Task: estimate the HISS result for orthorhombic strontium orthostannate(110) surface [Cmce] (5.2 Å thick).
Answer: calculated direct gap Eg,dir 4.351 eV
Measurements on bulk Sr2SnO4 (Cmce) find an optical gap of 4.6 eV (roughly, at an unstated temperature, by optical absorption).

Q: What does r²SCAN+rVV10 give for tetragonal Ti-Co-Ag compound Ti4CoAg [P4/mmm]?
A: The D(E) averaged from about 0.2 eV below to about 0.2 eV above EF is 0.581 states/eV per atom, the spin polarization near EF is 7.10 % and the largest single-site spin moment (m_max) is 1.178 μ_B.

Q: What does HSE06 give for Sr4Mg3Al [P4/mmm] (remark: doubtful: it includes the strain energy of another functional's geometry)?
A: The E_form is -0.06 eV/atom.

Q: What does r2SCAN give for CaPdNi2 [R-3m]?
A: The D(E) averaged from about 0.4 eV below to about 0.4 eV above EF is 0.705 states/eV per atom, the spin polarization near EF is -51.26 % and the largest single-site spin moment (m_max) is 0.553 μ_B.

Task: estimate the r²SCAN+rVV10 result for monoclinic MnCuSn2S6 (manganese copper tin sulfide) [Pm] (remark: doubtful: it includes the strain energy of another functional's geometry).
Answer: enthalpy of mixing ΔH_mix from the P21/m end members CuSnS3 and MnSnS3 -24.29 meV/atom

Q: What does PBEsol give for orthorhombic Sc-Ir-Al compound ScIrAl2(001) surface [Cmcm] (14.0 Å thick)?
A: The calculated electronic band gap is 0.00 eV.

Q: What does HSE06+D3(BJ) give for an isolated sheet of rhombohedral Te2Se [R3m] (1-layer slab)?
A: The calculated direct gap Eg,dir is 1.479 eV and the hole effective mass (harmonic mean over directions) is 0.589 m_0.

Task: estimate the HISS result for InGa3N3As [Cm].
Answer: D(E) averaged from about 0.2 eV below to about 0.2 eV above EF 0.018 states/eV per atom

Q: What does PBEsol give for the (100) surface of monoclinic HfWS4 (hafnium tungsten sulfide) [P21] (11.3 Å thick)?
A: The EA is 4.87 eV.

Q: What does r2SCAN give for monoclinic Sc6Te4S [C2/m]?
A: The atomic volume is 25.1 A^3/atom.

Task: estimate the OFR2 result for a neutral Hf vacancy in HfZrSe3Te [P-3m1] (36-atom cell, from the pure elements) (remark: doubtful: it includes the strain energy of another functional's geometry).
Answer: E_f 7.43 eV

Task: estimate the PBEsol result for tetragonal Sc-Zr-Ru-Co compound ScZrRuCo [P4mm].
Answer: elastic constant C12 107.4 GPa, elastic constant C13 88.89 GPa, elastic constant C33 270.3 GPa, elastic constant C44 54.28 GPa, Poisson's ratio (Voigt–Reuss–Hill average) 0.307 and speed of sound (longitudinal, polycrystalline) 5.674 km/s

Task: estimate the PBEsol result for a (110)-oriented film of Hf-Ta-Mn compound HfTa2Mn3 (roughly 9 Å in thickness, outermost Mn sites occupied by Co).
Answer: mean nearest-neighbour distance 2.514 Å, thickness between the outermost atoms 6.801 Å and nearest-neighbour distance from a substitution site to the rest of the slab 2.450 Å

Q: What does HSE06 give for the (100) surface of Al5P4Sb [I-4] (8.8 Å film)?
A: The IP is 4.97 eV.

Q: What does r2SCAN give for Ta5Ni4P4 [P-1]?
A: The D(E) averaged from about 0.4 eV below to about 0.4 eV above EF is 0.375 states/eV per atom.

Task: estimate the HSE06 result for monoclinic In6NSbP2As2 [Cm] (remark: doubtful: it includes the strain energy of another functional's geometry).
Answer: E_form -0.12 eV/atom

Task: estimate the SCAN result for rhombohedral scandium(III) telluride(11-20) surface [R-3] (10.6 Å thick).
Answer: IP 5.70 eV

Task: estimate the WC result for orthorhombic ordered FeGa0.25Al0.75 [Pmmm].
Answer: E_form -0.25 eV/atom

Q: What does WC give for tetragonal zinc tin antimonide [I-42d]?
A: The atomic volume is 30.8 A^3/atom.

Task: estimate the r2SCAN result for a substitutional zirconium impurity at the yttrium site (Zr_Y) in tetragonal Mg-Y-Pd compound Mg3YPd4 [P4/mmm] (1-in-4 replacement).
Answer: D(E) averaged from about 0.4 eV below to about 0.4 eV above EF 0.392 states/eV per atom

Q: What does HSE06 give for a neutral titanium-on-molybdenum antisite (Ti_Mo) in rhombohedral Ti3MoC4 (titanium molybdenum carbide) [R-3m] (32-atom supercell)?
A: The D(E) averaged from about 0.4 eV below to about 0.4 eV above EF is 0.183 states/eV per atom.

Q: What does LDA give for the (100) surface of IrRhNi2 [I-4m2] (7.2 Å film)?
A: The work function Φ is 5.52 eV.

Q: What does HSE06 give for a neutral Al vacancy (site 2 of 4) in TiTaPt2Al4 [Pmm2] (32-atom cell, from the pure elements) (remark: doubtful: it includes the strain energy of another functional's geometry)?
A: The E_f is 2.37 eV.

Task: estimate the r²SCAN+rVV10 result for a neutral W-on-Se antisite (site 3 of 7) in W2Re2SSe7 [P1] (24-atom cell, from the pure elements).
Answer: E_f 4.90 eV

Q: What does SevenNet-l3i5 (machine-learned potential) give for a substitutional phosphorus impurity at the tellurium site (P_Te) (site 1 of 3) in tetragonal MgCd5Te6 (magnesium cadmium telluride) [P-4m2] (1-in-12 replacement)?
A: The energy of substitution is 0.98 eV.

Q: What does HSE06 give for tetragonal TaVSi2P2 [P4mm]?
A: The atomic volume is 13.9 A^3/atom.

Task: estimate the HSE12s+SOC result for neutral hydrogen at an interstitial site (H_i) in tetragonal LaInO (lanthanum indium oxide) [P4/nmm] (24-atom supercell).
Answer: D(E) averaged from about 0.4 eV below to about 0.4 eV above EF 0.328 states/eV per atom

Q: What does r2SCAN give for a substitutional tellurium impurity at the oxygen site (Te_O) (2-fold site) in pyrochlore indium germanate (1-in-28 replacement)?
A: The energy of substitution is 8.11 eV.

Task: estimate the r2SCAN result for monoclinic vanadyl molybdate(010) surface [Cm] (3.7 Å thick).
Answer: magnetic moment 0.14 μB/atom

Q: What does vdW-DF2 give for tetragonal Pd-Ni-Sn compound PdNiSn2 [P4mm]?
A: The calculated electronic band gap is 0.00 eV.

Q: What does r2SCAN give for SrCa3Ir2Rh6 [R3m]?
A: The calculated electronic band gap is 0.00 eV.

Task: estimate the r²SCAN+rVV10 result for tetragonal V5B2Ge [I4/mcm].
Answer: D(E) averaged from about 0.4 eV below to about 0.4 eV above EF 0.433 states/eV per atom